| crystal | space group | case | functional | remark | result | expt. |
|---|---|---|---|---|---|---|
| AlB3N4 | Amm2 | - | MS1 | - | volume 7.3 Å³ per atom | - |
| ScTi2Cr3 | P4/mmm | +1.2% biaxial strain in the (001) plane | PBEsol | doubtful | volume 15.2 Å³ per atom | - |
| Pd5AuC2 | C2 | - | r2SCAN | - | mean distance from the Au site to its 2 nearest neighbours 2.219 Å | - |
| Mg3PN3 | P63/mmc | on the lattice of Mg3BN3 | HSE06 | - | calculated band gap 0.00 eV | - |
| NaH6PO6 | P2_12_12_1 | P = 5 GPa | PBEsol | - | lowest optical phonon at the zone centre (negative if imaginary) 69.91 cm⁻¹; mean electronic relative permittivity 2.438; long-wavelength refractive index (mean over directions) 1.561 | NaH6PO6 (orthorhombic, P212121) at ambient pressure: refractive index 1.4629 (single listed value) |
| MgZrAg | P4/nmm | - | EAM (force field) | doubtful: it relaxed to a cell whose proportions differ from the given one's by over 8% | volume 21.0 Å³ per atom | - |
| Mg2Hg2S3Te | Pmmm | - | rev-vdW-DF2 | - | volume 21.8 Å³ per atom | - |
| Cd2FeHgTe4 | Pmm2 | - | PBEsol | - | volume 31.9 Å³ per atom | - |
| Rb3VTe4 | I-43m | - | PBEsol | - | hole mass (harmonic mean over directions) 0.691 m_e; elastic constant C11 26.92 GPa; elastic constant C12 5.02 GPa; elastic constant C44 -3.70 GPa | - |
| iron disilicide | I4/mmm | - | r2SCAN | - | volume 12.0 Å³ per atom | FeSi2 (P4/mmm): volume 12.88 Å³/atom (diffraction) |
| NaIn3Sb2Te2 | P-4m2 | - | SCAN+rVV10 | - | formation energy -0.38 eV per atom | - |
| TiRu2Ni | P4/mmm | - | MACE-MPA-0 (machine-learned potential) | - | lowest optical phonon at the zone centre (negative if imaginary) 97.75 cm⁻¹ | - |